Simulation summary

Formula, Symmetry, Case, expt., Theory, Remark, Result
C49 HfSi2, Cmcm, +1.5% biaxial strain in the (010) plane, -, HSE06, without LO-TO splitting, highest phonon wavenumber at q = 0 (without LO–TO splitting) 426 1/cm
Sc2NiZn, P4/mmm, -, -, AM05, doubtful, average electron speed at the Fermi level 4.194 10⁵ m/s
rhombohedral Ca2AuB, R3m, -, -, LDA (VWN), -, DOS within ~0.2 eV of E_F 0.718 states/eV per atom; average electron speed at the Fermi level 3.597 10⁵ m/s
MoSi2-type Au2Al, -, "(001) biaxial strain, ε = +0.5%", -, r2SCAN, without LO-TO splitting, highest phonon wavenumber at q = 0 (without LO–TO splitting) 186 1/cm
orthorhombic K2AgLiTeSe, I2_12_12_1, -, -, r2SCAN+D4, doubtful, directionally averaged hole effective mass (harmonic mean) 0.539 mₑ
trigonal Mg3Cd3Se2Te4, P3m1, "(0001) biaxial strain, ε = +1%", -, RS-DDH, -, calculated lowest direct band-gap energy E_dir 1.993 eV
monoclinic PdTeSe, P2_1/c, uniaxially strained by +1.6% along [010], -, rVV10, without LO-TO splitting, highest phonon wavenumber at q = 0 (without LO–TO splitting) 179 1/cm
orthorhombic titanium monosulfide (TiS), Cmcm, -, -, HSE06, -, calculated electronic band gap 0.0 eV
tetragonal cadmium diarsenide (CdAs2), I4_122, -, band gap = 1.0 eV (tetragonal), LDA, doubtful: the gap is so narrow that the bands may be crossed or inverted, calculated electronic band gap 0.1 eV
monoclinic Y2NBr3, C2/m, -, -, PET-OMAD-S (machine-learned potential), -, mean atomic volume 26 Å^3/atom
tetragonal W2VSi2, P4/mbm, -, -, AM05+SOC, doubtful: it includes the strain energy of another functional's geometry, formation energy -0.2 eV/atom
TiCr2, Fd-3m, -, TiCr2 (P63/mmc): volume = 14.05 Å³/atom (diffraction), LDA, -, mean atomic volume 13 Å^3/atom
orthorhombic Tl2ICl, Amm2, "(001) biaxial strain, ε = -0.5%", -, r2SCAN+rVV10, without LO-TO splitting, highest phonon wavenumber at q = 0 (without LO–TO splitting) 102 1/cm
rock-salt calcium telluride, -, "(110) biaxial strain, ε = +1.5%", unstrained CaTe (Fm-3m): volume = 31.93 Å³/atom (diffraction), vdW-DF-cx, -, mean atomic volume 32 Å^3/atom
rhombohedral Cd3HgSe4, R3m, keeping the Cd3HgS4 lattice, -, r2SCAN0, -, calculated electronic band gap 2.0 eV
cubic ZrPtCuAl, F-43m, -, -, HISS, -, calculated electronic band gap 0.0 eV
trigonal SnSbAsO6, P312, -, -, MACE-MPA-0 (machine-learned potential), -, softest optical mode frequency at q = 0 (negative if unstable) 69.91 1/cm
rhombohedral barium titanate, -, -, volume = 12.84 Å³/atom (diffraction), PBEsol, -, mean atomic volume 13 Å^3/atom
IrAg2CuAl4, P3m1, -0.8% uniaxial strain along [11-20], -, PET-MAD-S 1.6 (machine-learned potential), -, softest optical mode frequency at q = 0 (negative if unstable) 44.51 1/cm
orthorhombic Al4NAs3, Amm2, "(001) biaxial strain, ε = +1%", -, GFN1-xTB (tight binding), doubtful: it relaxed to a cell whose proportions differ from the given one's by over 8%, ΔE vs. the undeformed cell 0.951 meV/atom; average of the two in-plane principal stresses (tension taken as positive) 0.830 GPa
orthorhombic WTi3, Cmmm, -, -, PBEsol+DMFT, -, maximum PM-phase persistent d-shell moment 0.399 μB; largest instantaneous d-shell magnetic moment 1.718 μB; quasiparticle mass renormalisation 1.251
TiSi4TaC6, P3m1, -1.2% biaxial strain in the (10-10) plane, -, PET-OMAD-S (machine-learned potential), -, ΔE vs. the undeformed cell 4.396 meV/atom; average of the two in-plane principal stresses (tension taken as positive) -5.292 GPa
trigonal HgMg3Se3Te, P3m1, "(11-20) biaxial strain, ε = -1.2%", -, r2SCAN, without LO-TO splitting, highest phonon wavenumber at q = 0 (without LO–TO splitting) 295 1/cm
Ag3InAl6, P-3m1, -, -, PBEsol, without LO-TO splitting, highest phonon wavenumber at q = 0 (without LO–TO splitting) 349 1/cm